Formula & Space group & Theory & Result & measured \\
\hline
In1 O4 Rb2 Sc1 & No. 10 & DFT-HSE06 & theoretical min. direct gap 4.52 eV & - \\
Ge1 Mg1 O6 Te1 & No. 149 & DFT-HSE06 & theoretical min. direct gap 4.99 eV; D$_{calc}$ 5.47 g/cc; energy relative to competing phases -10 meV/atom & - \\
Mo2AsTeSe3 & P-3m1 & DFT-HSE06 & theoretical min. direct gap 1.53 eV & - \\
beta-lutetium borate & - & DFT-HSE06 & theoretical min. direct gap 7.35 eV & - \\
Cs2ScGaCl6 & Fm-3m & DFT-HSE06 & theoretical min. direct gap 3.82 eV & - \\
Mg6SbAsN2 & P4/mmm & DFT-HSE06 & theoretical min. direct gap 1.82 eV; theoretical E$_{gap}$ with SO coupling 1.59 eV; D$_{calc}$ 3.94 g/cc; energy relative to competing phases 4 meV/atom & - \\
Bi1 In1 Se3 & No. 160 & HSE06+D3 & theoretical min. direct gap 1.12 eV; D$_{calc}$ 7.28 g/cc; energy relative to competing phases -4 meV/atom & - \\
Na3Au3As2 & R-3m & DFT-HSE06 & theoretical min. direct gap 0.42 eV & - \\
BaCuTeF & P4/nmm & DFT-HSE06 & theoretical min. direct gap 1.94 eV & band gap = 2.3 eV (298 K, bulk sample) \\
O8 S3 & No. 1 & DFT-HSE06 & theoretical min. direct gap 5.05 eV & - \\
Br4 I2 Zr3 & No. 8 & DFT-HSE06 & theoretical min. direct gap 1.59 eV & - \\
sodium hexafluoroaluminate & No. 146 & DFT-HSE06 & theoretical min. direct gap 9.22 eV & - \\
F4 Li11 O9 Ta3 & No. 8 & DFT-HSE06 & theoretical min. direct gap 2.88 eV & - \\
Ba1 Cu1 S3 Sc1 & No. 63 & r2SCAN+rVV10 & theoretical min. direct gap 1.21 eV & band gap = 2.06 eV (powder, diffuse reflection spectroscopy) \\
SrGa2P2 & P63/mmc & DFT-HSE06 & theoretical min. direct gap 1.20 eV & - \\
Cl4 Cs2 S1 Zr1 & No. 99 & DFT-HSE06 & theoretical min. direct gap 3.47 eV & - \\
thallium selenite & No. 9 & optB86b-vdW & theoretical min. direct gap 2.74 eV & - \\
Cl2 I3 K1 & No. 63 & DFT-HSE06 & theoretical min. direct gap 2.39 eV & - \\
NaBi3O4Cl2 & Amm2 & DFT-HSE06 & theoretical min. direct gap 3.76 eV; theoretical E$_{gap}$ with SO coupling 3.20 eV & NaBi3O4Cl2 (alloy, I4/mmm): band gap = 3.04 eV (UV-vis diffuse reflectance) \\
Bi1 Li1 Mn1 & No. 129 & DFT-HSE06 & theoretical min. direct gap 1.20 eV & - \\
Cd1 Li2 Sn1 Te4 & No. 121 & DFT-HSE06 & theoretical min. direct gap 1.62 eV; D$_{calc}$ 4.73 g/cc; energy relative to competing phases -14 meV/atom & - \\
sodium tetrachloropalladate & No. 123 & DFT-HSE06 & theoretical min. direct gap 2.82 eV & - \\
Mg2 Nb2 O9 Zn2 & No. 165 & DFT-HSE06 & theoretical min. direct gap 4.46 eV & - \\
Bi2O3 & C2/c & r2SCAN+rVV10 & theoretical min. direct gap 2.62 eV & Bi2O3 (β, tetragonal, P-421c): band gap = 2.58 eV \\
cesium antimony iodide & No. 160 & DFT-HSE06 & theoretical min. direct gap 2.49 eV & - \\
Cl1 F3 Hf1 & No. 11 & rev-vdW-DF2 & theoretical min. direct gap 3.83 eV & - \\
La1 P2 Se6 Tl1 & No. 14 & DFT-HSE06 & theoretical min. direct gap 2.69 eV & - \\
Ac2 Cu1 Rb1 Se3 Te1 & No. 9 & DFT-HSE06 & theoretical min. direct gap 2.66 eV & - \\
Al2PBr3 & P21/m & DFT-HSE06 & theoretical min. direct gap 3.04 eV & - \\
lautite (CuAsS) & - & DFT-HSE06 & theoretical min. direct gap 0.86 eV; D$_{calc}$ 4.80 g/cc; energy relative to competing phases -42 meV/atom & CuAsS (lautite, Pna21): density = 4.9 g/cm³ \\
PbZnO2 & P4mm & DFT-r2SCAN & theoretical min. direct gap 2.48 eV & - \\
silver tetraiodomercurate & No. 82 & DFT-HSE06 & theoretical min. direct gap 2.23 eV & Ag2HgI4 (I-4): band gap = 2.45 eV (nanostructure, diffuse reflectance) \\